{"formula": "ZrTi2B2", "sg": "I4/mmm, No. 139", "xc": "SevenNet-0 (machine-learned potential)", "lowest zone-center optical phonon frequency (negative if imaginary) [cm⁻¹]": 155.2}
{"formula": "Sn2Pb2STe2Se", "sg": "Pm, No. 6", "xc": "rVV10", "calculated bandgap energy [eV]": 0.52}
{"formula": "Co2Fe", "sg": "C2/c, No. 15", "case": "-1.2% [010] uniaxial strain", "xc": "PBEsol", "remark": "without LO-TO splitting", "highest-frequency Γ mode without LO–TO splitting [cm⁻¹]": 310}
{"formula": "CdAlAsSe", "sg": "R3m", "case": "-1% biaxial strain in the (0001) plane", "xc": "r2SCAN", "(0001) out-of-plane strain [%]": 0.621}
{"formula": "Mo2GeSn", "sg": "R-3m, No. 166", "xc": "PBEsol+SOC", "calculated bandgap energy [eV]": 0.00}
{"formula": "In3Al2P2Sb3", "sg": "R3m, No. 160", "case": "under biaxial strain of +1.5% in the (0001) plane", "xc": "PBEsol0", "V/N [Å3/atom]": 28.6}
{"formula": "zinc blende CdTe", "sg": "F-43m, No. 216", "xc": "OFR2", "V/N [Å3/atom]": 34.2, "measured": "volume 34.01 Å³/atom (diffraction)"}
{"formula": "LiYPdSi", "sg": "F-43m, No. 216", "xc": "HSE06", "V/N [Å3/atom]": 16.6}
{"formula": "LiLa2C3O9F", "sg": "P-6m2, No. 187", "xc": "r2SCAN", "static k value": 21.4}
{"formula": "Mg2La", "sg": "Fd-3m, No. 227", "xc": "SevenNet-l3i5 (machine-learned potential)", "V/N [Å3/atom]": 28.1, "measured": "volume 28.49 Å³/atom (295 K, diffraction)"}
{"formula": "beta-PdCu", "xc": "PBEsol", "DOS within ~0.4 eV of EF [states/eV per atom]": 1.169, "G_Hill [GPa]": 53.18, "VRH-averaged elastic modulus E [GPa]": 145.6, "C11 [GPa]": 208.9, "C12 [GPa]": 173.5, "C44 [GPa]": 106.3}
{"formula": "LaAuO", "sg": "P4/nmm, No. 129", "xc": "SevenNet-0 (machine-learned potential)", "E_f [eV/atom]": -2.12}
{"formula": "ScCoRhSi2", "sg": "I-4m2, No. 119", "xc": "r2SCAN", "E_f [eV/atom]": -0.89}
{"formula": "Ba3HfZr2O9", "sg": "P-3m1, No. 164", "xc": "MACE-MPA-0 (machine-learned potential)", "E_f [eV/atom]": -3.43}
{"formula": "TaPO5", "sg": "P4/nmm, No. 129", "xc": "rMS-RPBEl", "remark": "doubtful: it includes the strain energy of another functional's geometry", "E_f [eV/atom]": -2.40}
{"formula": "NaSr2InI2Br4", "sg": "P1, No. 1", "case": "pressure: 2 GPa", "xc": "r2SCAN+D3(BJ)", "remark": "without LO-TO splitting", "highest-frequency Γ mode without LO–TO splitting [cm⁻¹]": 192}
{"formula": "NiSn", "sg": "P63/mmc, No. 194", "xc": "OFR2", "V/N [Å3/atom]": 16.8, "measured": "volume 18.18 Å³/atom (diffraction)"}
{"formula": "Zr3SiSe", "sg": "Cmcm", "xc": "HSE06", "V/N [Å3/atom]": 20.5}
{"formula": "Cs2PtH4", "sg": "I4/mmm, No. 139", "xc": "PBEsol", "E_f [eV/atom]": -0.43}
{"formula": "Mo3Ni", "sg": "Pm-3n, No. 223", "xc": "HSE06", "bulk modulus B0 [GPa]": 276}
{"formula": "SrAl2SnO6", "sg": "R3", "xc": "HSE06", "V/N [Å3/atom]": 10.6}
{"formula": "Sn2As2Te5", "sg": "P-3m1, No. 164", "case": "under biaxial strain of -2% in the (0001) plane", "xc": "rVV10", "V/N [Å3/atom]": 30.8}
{"formula": "Cu2Br3Cl", "sg": "Pm, No. 6", "case": "in the Ag2Br3Cl lattice", "xc": "PBEsol+DMFT", "remark": "doubtful: the run may have ended in a false, metastable or unconverged electronic or spin state", "largest persistent d-electron local moment in the paramagnet [μB]": 0.031, "instantaneous d-shell moment (maximum over sites) [μB]": 0.316, "quasiparticle mass renormalisation": 1.003}
{"formula": "LaNi2PC", "sg": "Cmcm, No. 63", "xc": "AM05", "DOS within ~0.2 eV of EF [states/eV per atom]": 0.809}